{"formula": "IrMn6N2Ni", "sg": "Fm-3m, No. 225", "xc": "PBE+rVV10L", "density of states within about 0.2 eV of the Fermi level [states/eV per atom]": 1.086, "spin polarisation near the Fermi level [%]": 26.36, "largest spin moment on one atom [μB]": 2.734}
{"formula": "WMoO6", "sg": "P21/m", "case": "+1.5% biaxial strain in the (001) plane", "xc": "rev-vdW-DF2", "energy relative to the unstrained cell [meV/atom]": 4.837, "mean in-plane stress, positive in tension [GPa]": 4.069}
{"formula": "HfNb2O8Zr", "sg": "Amm2, No. 38", "case": "under biaxial strain of +1% in the (001) plane", "xc": "r²SCAN", "longest distance from Hf to its first shell of neighbours [Å]": 2.394, "strain normal to the (001) plane [%]": -0.475}
{"formula": "ordered Si0.5Ge0.5", "sg": "R-3m, No. 166", "xc": "PBE", "elastic Debye temperature [K]": 448.4}
{"formula": "AlNbO4", "sg": "P-4m2, No. 115", "xc": "PBE", "remark": "doubtful: it includes the strain energy of another functional's geometry", "formation energy [eV/atom]": -2.60}
{"formula": "ordered CdSe0.5Te0.5", "sg": "R3m, No. 160", "xc": "PBEsol", "energy relative to the Pmc21 structure [meV/atom]": 4.29}
{"formula": "AlO7ScSi2", "sg": "C2, No. 5", "case": "under biaxial strain of +0.75% in the (100) plane", "xc": "SevenNet-l3i5 (machine-learned potential)", "energy relative to the unstrained cell [meV/atom]": 0.912, "mean in-plane stress, positive in tension [GPa]": 1.815}
{"formula": "zinc-blende NV", "xc": "PBEsol", "remark": "not the ground state", "density of states within about 0.2 eV of the Fermi level [states/eV per atom]": 0.979, "mean Fermi velocity [10⁵ m/s]": 2.432, "spin polarisation near the Fermi level [%]": 14.48, "largest spin moment on one atom [μB]": 0.134, "energy relative to the WC type structure [meV/atom]": 414.9}
{"formula": "O6Pb2RuTa", "sg": "Pmm2, No. 25", "xc": "MACE-MPA-0 (machine-learned potential)", "volume [Å³/atom]": 13.6}
{"formula": "W2VN3", "sg": "P-6", "xc": "PET-OMat-S (machine-learned potential)", "formation energy [eV/atom]": -0.52}
{"formula": "GePbSn2", "sg": "Pm, No. 6", "xc": "rev-vdW-DF2", "density of states within about 0.4 eV of the Fermi level [states/eV per atom]": 0.211}
{"formula": "Hf3SnO8", "sg": "P-4m2", "xc": "GW (G₀W₀@PBE)", "calculated band gap [eV]": 4.00}
{"formula": "BaSb2", "sg": "Pa-3", "xc": "LDA", "remark": "doubtful: it includes the strain energy of another functional's geometry", "formation energy [eV/atom]": -0.17}
{"formula": "HfSiO4", "sg": "Cmmm", "xc": "PBEsol", "formation energy [eV/atom]": -2.95, "observed": "HfSiO4 (hafnon (zircon structure), I41/amd): formation enthalpy = -2050.6 kJ/mol (298 K, drop solution calorimetry)"}
{"formula": "HfMoN3V", "sg": "P3m1, No. 156", "case": "at 4.5 GPa", "xc": "PBE", "volume [Å³/atom]": 10.4}
{"formula": "CHf3N3Zr", "sg": "Pmm2, No. 25", "case": "under biaxial strain of -2% in the (001) plane", "xc": "LAK", "calculated band gap [eV]": 0.00}
{"formula": "Al2O6ScY", "sg": "Imm2, No. 44", "xc": "AM05", "mean electron effective mass [m_e]": 1.45}
{"formula": "KBa4Sb3O", "sg": "I4/mcm", "case": "-1.5% biaxial strain in the (010) plane", "xc": "r²SCAN+D4", "calculated band gap [eV]": 1.30}
{"formula": "CrMoN2", "sg": "P-3m1, No. 164", "xc": "BLYP", "volume [Å³/atom]": 9.6}
{"formula": "IrRhCo2", "sg": "R-3m", "xc": "PBE", "volume [Å³/atom]": 12.9}
{"formula": "As2HfMg", "sg": "R-3m, No. 166", "xc": "PBE", "density of states within about 0.2 eV of the Fermi level [states/eV per atom]": 0.186, "mean Fermi velocity [10⁵ m/s]": 5.724}
{"formula": "Ba2O6TiZr", "sg": "Fm-3m, No. 225", "case": "input cell with Fm-3m symmetry", "xc": "HSEsol", "calculated band gap [eV]": 3.79, "observed": "Ba2O6TiZr (alloy, Pm-3m): band gap = 3.3 eV (diffuse reflectance)"}
{"formula": "Ag2ClCuS3Te", "sg": "Cm, No. 8", "xc": "PBEsol", "formation energy [eV/atom]": -0.20}
{"formula": "BaCdO8W2", "sg": "I-4, No. 82", "xc": "PET-MAD-S 1.6 (machine-learned potential)", "volume [Å³/atom]": 14.5}